When BaPbBO3Br in P3 is calculated with hybrid DFT (HSE06), the calculated band gap is 5.20 eV.
When Sc4TeSe5 in C2 is calculated with hybrid DFT (HSE06), the mean distance from Se to its 4 nearest neighbours is 2.719 Å and the mean distance from Te to its 4 nearest neighbours is 2.865 Å.
When Mg2CdZnO4 in No. 115 (+1% uniaxial strain along [001]) is calculated with DFT (r2SCAN), the static permittivity is 7.5.
When Sn3Hg2PbS6 in No. 162 is calculated with DFT (PBEsol), the density of states within about 0.4 eV of the Fermi level is 0.263 states/eV per atom, the shear modulus (Hill average) is 17.31 GPa, the Young's modulus (Hill average) is 46.06 GPa, the highest zone-centre vibration of the computed cell is 282.1 cm⁻¹, the Poisson's ratio (Hill average) is 0.330 and the longitudinal speed of sound in a polycrystal is 3.148 km/s.
We ran PET-MAD-S 1.6 (machine-learned potential) on CdSn2Se2Te in P3m1 (+1.5% biaxial strain in the (0001) plane) and found that its volume is 28.1 Å³/atom.
When Rb2HgGeSe4 in No. 121 is calculated with DFT (r2SCAN), the volume is 30.2 Å³/atom.
When VF5 in No. 85 is calculated with rVV10 (remark: without LO-TO splitting), the top optical phonon is 741 cm-1.
We ran PBEsol+DMFT on BaPdSb2 in No. 63 and found that its largest lasting moment of a d shell in the paramagnet is 0.009 μB, its largest instantaneous moment of a d shell is 0.674 μB and its mass enhancement of the quasiparticles is 1.007.
We ran DFT (r2SCAN) on CuAg2In in I4/mmm and found that its density of states within about 0.2 eV of the Fermi level is 0.291 states/eV per atom and its mean Fermi velocity is 12.18 10⁵ m/s.
When Ba3BeN2Se in No. 123 is calculated with HISS+SOC, the mean electron mass is 0.41 m_e.
We ran hybrid DFT (HSE06) on BaZnO2 in No. 152 and found that its calculated band gap is 3.94 eV.
In the lab, MgSiN2 (Pna21) shows a = 5.271, b = 6.469, c = 4.984 Å (10 K, time-of-flight neutron powder diffraction, on the paper's own axes). In the lab, unstrained MgSiN2 (Pna21) shows a density of 3.12 g/cm³ (X-ray density, X-ray powder diffraction). When orthorhombic MgSiN2 (+2.25% biaxial strain in the (100) plane) is calculated with DFT (r2SCAN), the lattice constant a is 5.195 Å, the lattice constant b is 6.598 Å, the lattice constant c is 5.097 Å, the density is 3.057 g/cm³, the mean distance to the nearest neighbour is 1.837 Å and the shortest distance from Mg to its first shell of neighbours is 2.088 Å.
We ran optB88-vdW on Cu2Ga2S5 in No. 164 and found that its volume is 19.3 Å³/atom.
When Ag2GaBO4 in I-4 (+1.5% biaxial strain in the (001) plane, other dimensions held) is calculated with DFT (PBEsol), the calculated smallest direct gap is 0.642 eV.
When Ta4AuC2P in No. 187 is calculated with PET-OMat-S (machine-learned potential), the bulk modulus is 212 GPa.
We ran hybrid DFT (HSE06) on Sc4IrZn3 in No. 123 and found that its calculated band gap is 0.00 eV.